DFT results

| Compound | Symmetry | Case | Theory | Remark | Result | measured |
|---|---|---|---|---|---|---|
| β-Si3N4 | P63/m | O substituting for N (site 2 of 2), 3.12% O | LDA | doubtful | total spin moment m_s of the cell 0.000 μB; maximum spin magnetic moment on a single atom 0.000 μB | - |
| Ti2SnSiO8 | I-4m2 | - | PBEsol | - | average electronic part of the relative permittivity 6.315; directionally averaged long-wavelength refractive index 2.513; n_e − n_o 0.040 | - |
| InTe | P63/mmc | - | HSE06 | - | computed VBM–CBM gap 0.83 eV | InTe (P63/mmc): band gap = 1.8 eV (film, 2 layers, scanning tunnelling spectroscopy) |
| K3SbSe4 | R3c | - | r2SCAN | - | lattice constant a 11.61 Å; cell length c 13.45 Å; density ρ 3.519 g/cc; mean nearest-neighbour (NN) spacing 2.792 Å; mean separation ⟨d⟩ between antimony and its 4 closest neighbors 2.501 Å | a = 11.375, c = 13.596 Å (diffraction) |
| cubic SrTiO3 | Pm-3m | nickel replacing titanium, substituted fraction x = 1/8 | PBEsol | - | lattice constant a 3.872 Å; ⟨d⟩ from the doped site to its 6 NNs 1.893 Å; relative change in volume per atom -1.546 % | - |
| Sn2SeSTe2 | - | freestanding sheet | RPBE+D3 | doubtful: it includes the strain energy of another functional's geometry | formation energy -0.17 eV/atom | - |
| Zr3CN2 | P-3m1 | neutral Zr vacancy (next to 6 N), 24-atom cell | PBEsol | - | DOS near E_F (about ±0.4 eV) 0.189 states/eV per atom | - |
| ZrGe2Si3O12 | P1 | - | PBEsol | - | average electronic part of the relative permittivity 2.868; directionally averaged long-wavelength refractive index 1.693 | - |
| Ba3ZrSn2O9 | P4/mmm | neutral zirconium-on-tin antisite, 30 atoms per supercell | PBEsol | - | average outward displacement of the defect's nearest neighbors 0.012 Å; displacement d_max of the most displaced host atom 0.027 Å | - |
| GaAlN2 | Pmn21 | - | HSE06@PBE | - | computed min. direct gap 4.046 eV | - |
| TaPtS3Se | Pm | - | PBE+D3(BJ) | - | V/N 19.4 Å³ per atom | - |
| Ta2S5 | C2/m | freestanding sheet, layer count 1 | PBE+D3(BJ) | - | computed VBM–CBM gap 0.25 eV | - |